{"formula": "Mg5Zn2O7", "sg": "Immm", "xc": "vdW-DF-cx", "theoretical smallest direct gap [eV]": 2.747}
{"formula": "AuGaS2", "sg": "P3m1", "xc": "PBE+D3(BJ)", "remark": "without LO-TO splitting", "highest optical phonon frequency at Γ [cm-1]": 306}
{"formula": "cubic BaZrO3", "sg": "Pm-3m", "xc": "PBE", "atomic volume [Å^3/atom]": 15.2, "experiment": "volume 14.73 Å³/atom (diffraction)"}
{"formula": "spinel CdIn2O4", "sg": "Fd-3m", "case": "+0.8% biaxial strain in the (001) plane", "xc": "PET-MAD-S 1.6 (machine-learned potential)", "atomic volume [Å^3/atom]": 13.9, "experiment": "unstrained CdIn2O4 (Fd-3m): volume 13.75 Å³/atom (diffraction)"}
{"formula": "BeCo2O3", "sg": "Imm2", "case": "-3% biaxial strain in the (001) plane, other dimensions held", "xc": "AM05", "maximum local spin moment [Bohr magnetons]": 2.033}
{"formula": "AuNiSn2", "sg": "P-6m2", "case": "-2.4% equibiaxial strain in (0001)", "xc": "AM05", "density of states within about 0.2 eV of the Fermi energy [states/eV per atom]": 0.361, "strain energy E_s [meV atom⁻¹]": 11.18, "mean in-plane stress σ_∥ (positive = tensile) [GPa]": -3.900}
{"formula": "Ga2NAs", "sg": "P3m1", "case": "on the lattice of Ga2NP", "xc": "PBEsol", "⟨d_NN⟩ [Å]": 2.050, "mean bond length between the As site and its 4 nearest neighbours [Å]": 2.318}
{"formula": "ordered W0.5Mo0.5O3", "sg": "P4mm", "xc": "LDA", "remark": "doubtful: it includes the strain energy of another functional's geometry", "heat of formation [eV atom⁻¹]": -2.32}
{"formula": "LiAgGeO3", "sg": "Pmm2", "xc": "MACE-MPA-0 (machine-learned potential)", "remark": "without LO-TO splitting", "highest optical phonon frequency at Γ [cm-1]": 805}
{"formula": "RuPtIr4Si6", "sg": "I-42m", "xc": "LDA", "density of states within about 0.4 eV of the Fermi energy [states/eV per atom]": 0.532}
{"formula": "Mg2SnGeO6", "sg": "R3", "xc": "r²SCAN", "atomic volume [Å^3/atom]": 10.4}
{"formula": "AsI3", "sg": "R-3", "case": "under uniaxial strain of +2% in the [1-100] direction", "xc": "LDA", "remark": "doubtful", "m_h* (harmonic average over directions) [m_0]": 1.883}
{"formula": "CuSiO3", "sg": "Pmn21", "case": "external pressure of 1 GPa", "xc": "PBE+D3(BJ)", "cell length a [Å]": 2.843, "c [Å]": 9.516, "crystal density [g/cm³]": 3.913, "⟨d_NN⟩ [Å]": 1.665, "shortest center-to-vertex distance in the Cu coordination polyhedron [Å]": 1.803, "distance from copper to the furthest atom in its first coordination sphere [Å]": 1.859}
{"formula": "ordered W0.5Mo0.5S2", "sg": "P-6m2", "xc": "r²SCAN+rVV10", "atomic volume [Å^3/atom]": 18.1}
{"formula": "CaAl2C2", "sg": "P2/m", "xc": "MACE-MPA-0 (machine-learned potential)", "heat of formation [eV atom⁻¹]": 0.15}
{"formula": "Mn2PdZn", "sg": "P4/mmm", "xc": "revTPSS", "remark": "not the ground state", "magnetization M [μ_B/atom]": 2.01}
{"formula": "CoAg", "sg": "R-3m", "xc": "PBE", "magnetization M [μ_B/atom]": 0.87}
{"formula": "RbMgBi", "sg": "P4/nmm", "xc": "PBEsol", "atomic volume [Å^3/atom]": 35.1}
{"formula": "In2B2N3P", "sg": "Pmm2", "case": "external pressure of 2 GPa", "xc": "HSE06@PBE", "theoretical smallest direct gap [eV]": 1.353}
{"formula": "HfGe2Si3N8", "sg": "C2", "case": "-3% equibiaxial strain in (001)", "xc": "MACE-MPA-0 (machine-learned potential)", "strain energy E_s [meV atom⁻¹]": 23.55, "mean in-plane stress σ_∥ (positive = tensile) [GPa]": -11.97}
{"formula": "Ge3Si3N8", "sg": "P-6", "case": "-1.5% uniaxial strain along [1-100]", "xc": "PBEsol", "strain energy E_s [meV atom⁻¹]": 2.146, "uniaxial stress σ (positive in tension) [GPa]": -3.630}
{"formula": "MgZn5O6", "sg": "P-3m1", "xc": "PBE", "m_h* (harmonic average over directions) [m_0]": 1.131}
{"formula": "RuCu2Al", "sg": "F-43m", "xc": "LAK", "atomic volume [Å^3/atom]": 13.1}
{"formula": "LiNbO3", "sg": "C2/m", "case": "under uniaxial strain of -1.6% in the [010] direction", "xc": "PET-OMat-S (machine-learned potential)", "strain energy E_s [meV atom⁻¹]": 1.600, "uniaxial stress σ (positive in tension) [GPa]": -2.376}